{"compound": "Si2CGe", "space_group": "Cm", "method": "DFT-r2SCAN", "density of states within about 0.2 eV of the Fermi level [states/eV per atom]": 0.360}
{"compound": "Ta8Nb2Ge5", "space_group": "C2/m", "method": "DFT-PBEsol", "formation energy [eV/atom]": 0.04}
{"compound": "GeSi3O8", "space_group": "C2/m", "system": "+1.5% biaxial strain parallel to (010)", "method": "DFT-PBE", "longest distance from Ge to its first shell of neighbours [Å]": 1.964}
{"compound": "WC-type molybdenum mononitride", "method": "DFT (LDA)", "density of states within about 0.2 eV of the Fermi level [states/eV per atom]": 0.519, "mean Fermi velocity [10⁵ m/s]": 6.491}
{"compound": "AlGaAs2", "space_group": "R3m", "system": "-1.6% biaxial strain parallel to (0001)", "method": "DFT-PBEsol", "lattice constant a [Å]": 3.948, "lattice constant c [Å]": 39.60, "density [g/cm³]": 4.597, "mean distance to the nearest neighbour [Å]": 2.431, "shortest distance from Al to its first shell of neighbours [Å]": 2.432, "longest distance from Al to its first shell of neighbours [Å]": 2.459}
{"compound": "Ti2Si3C5", "space_group": "P3m1", "system": "+1% uniaxial strain along [0001], other dimensions held", "method": "DFT-HSE06", "remark": "doubtful: it includes the strain energy of another functional's geometry", "energy relative to the unstrained cell [meV/atom]": 1.624}
{"compound": "ZnSiN2", "space_group": "R3m", "system": "+1.5% biaxial strain in the (0001) plane", "method": "MACE-MPA-0 (machine-learned potential)", "volume [Å³/atom]": 11.1}
{"compound": "SnHfS2Se2", "system": "2D sheet, uniaxial strain of +1% in the sheet plane, transverse to the shortest primitive vector", "method": "DFT-HSE06", "calculated band gap [eV]": 0.49}
{"compound": "moly disulfide (MoS2)", "system": "2D sheet, uniaxial strain of -0.8% in the sheet plane, transverse to the shortest primitive vector", "method": "DFT-PBE", "lowest optical phonon at the zone centre (negative if imaginary) [cm⁻¹]": 276.3}
{"compound": "Al4CuAg", "space_group": "Cmmm", "method": "DFT-PBE", "calculated band gap [eV]": 0.00}
{"compound": "MnCdO2", "space_group": "Pmmm", "method": "DFT-PBE", "volume [Å³/atom]": 12.5}
{"compound": "CoFe7", "space_group": "P-6m2", "method": "MACE-MPA-0 (machine-learned potential)", "lowest optical phonon at the zone centre (negative if imaginary) [cm⁻¹]": 34.67}
{"compound": "zinc monoxide (ZnO)", "space_group": "P42/mnm", "method": "GW (G₀W₀@PBE)", "calculated smallest direct gap [eV]": 1.893, "observed": "ZnO (wurtzite, P63mc): band gap = 3.37 eV"}
{"compound": "MgSiNSb", "space_group": "P3m1", "system": "[0001] axis strained uniaxially by +2%", "method": "DFT-HSE06", "calculated band gap [eV]": 0.67}
{"compound": "NiCoFe2", "space_group": "Pmmm", "system": "+2% biaxial strain parallel to (100)", "method": "EAM (force field)", "energy relative to the unstrained cell [meV/atom]": 7.618, "mean in-plane stress, positive in tension [GPa]": 5.229}
{"compound": "Pt3FeB2", "space_group": "Fmm2", "method": "DFT-PBE", "volume [Å³/atom]": 11.8}
{"compound": "indium oxide fluoride (InOF)", "space_group": "Fddd", "method": "r²SCAN+rVV10", "calculated smallest direct gap [eV]": 2.158}
{"compound": "Al4Te2SeS", "space_group": "P3m1", "method": "PBE+D3(BJ)", "formation energy [eV/atom]": -0.48}
{"compound": "orthorhombic CaTiO3", "space_group": "Pnma", "method": "AM05", "calculated smallest direct gap [eV]": 2.410, "observed": "smallest direct gap = 3.5 eV (orthorhombic perovskite, Gamma-Gamma, approximate)"}
{"compound": "rhombohedral NdOF", "space_group": "R-3m", "method": "DFT-PBEsol", "lattice constant a [Å]": 3.911, "lattice constant c [Å]": 19.48, "density [g/cm³]": 6.921, "mean distance to the nearest neighbour [Å]": 2.372, "shortest distance from O to its first shell of neighbours [Å]": 2.314, "longest distance from O to its first shell of neighbours [Å]": 2.340, "observed": "a = 3.953, c = 19.702 Å (β, rhombohedral); NdOF (phase not stated): density = 6.69 g/cm³"}
{"compound": "ZnSnO3", "space_group": "C2/m", "method": "PBE+D3(BJ)", "electron effective mass [m_e]": 0.24}
{"compound": "wurtzite indium mononitride", "space_group": "P63mc", "method": "DFT-r2SCAN", "volume [Å³/atom]": 15.6, "observed": "volume = 15.39 Å³/atom (diffraction)"}
{"compound": "MgGeZnO3", "space_group": "P3m1", "system": "on the lattice of MgCdZnO3", "method": "DFT-r2SCAN", "calculated band gap [eV]": 1.42}
{"compound": "zinc pyroarsenate (Zn2As2O7)", "space_group": "C2/m", "system": "pressure: 3 GPa", "method": "DFT-PBE", "volume [Å³/atom]": 12.1, "observed": "Zn2As2O7 (C2/c) at ambient pressure: volume = 12.13 Å³/atom (240 K, diffraction)"}
{"compound": "Y2InGaO6", "space_group": "P-6m2", "system": "-1% uniaxial strain along [1-100]", "method": "DFT-PBEsol", "mean transverse strain [%]": 0.354}
{"compound": "aluminium (Al)", "space_group": "Fm-3m", "method": "DFT-PBE", "volume [Å³/atom]": 16.5, "observed": "volume = 16.60 Å³/atom (diffraction)"}
{"compound": "GeSi2", "space_group": "C2/m", "system": "uniaxial strain ∥ [100]: +3%, transverse dimensions constant", "method": "DFT (LDA)", "remark": "doubtful: the gap is so narrow that the bands may be inverted", "electron effective mass [m_e]": 0.21}
{"compound": "Fe2CaF8", "space_group": "I422", "method": "PBE+U", "largest spin moment on one atom [μB]": 4.410}
{"compound": "Zn2Pb2Se2TeS", "space_group": "P3m1", "method": "DFT-PBEsol", "remark": "without LO-TO splitting", "highest zone-center phonon [cm-1]": 289}
{"compound": "Co6NbTa", "space_group": "P4/mmm", "system": "pressure: 4 GPa", "method": "DFT-PBE", "density of states within about 0.2 eV of the Fermi level [states/eV per atom]": 0.967}
{"compound": "VNa8O6", "space_group": "P1", "method": "DFT-r2SCAN", "largest spin moment on one atom [μB]": 0.940}
{"compound": "WTaS3Se", "system": "2D sheet", "method": "DFT-PBE", "density of states within about 0.2 eV of the Fermi level [states/eV per atom]": 0.487}